CuFeRh2O5 (R3m); r2SCAN+U; compression modulus: 202 GPa
FeIr (P-6m2); r²SCAN; compression modulus: 251 GPa
Co2 Te3 (#163); r2SCAN+rVV10; compression modulus: 72 GPa
KNb6Te8 (P-3); r2SCAN+rVV10; compression modulus: 72 GPa
tetragonal Mn2RhSn (#119); r²SCAN; compression modulus: 125 GPa
Li2V3O5 (P41); r2SCAN+U; compression modulus: 161 GPa
Ce1 O4 V1 (#13); r²SCAN; compression modulus: 143 GPa [experiment: Ce1 O4 V1 (zircon, I41/amd): bulk modulus 125 GPa (powder, 300 K, high-pressure synchrotron XRD)]
Cs2 Cu2 Fe2 Li1 Se8 Ta1 (#3); r²SCAN; compression modulus: 19 GPa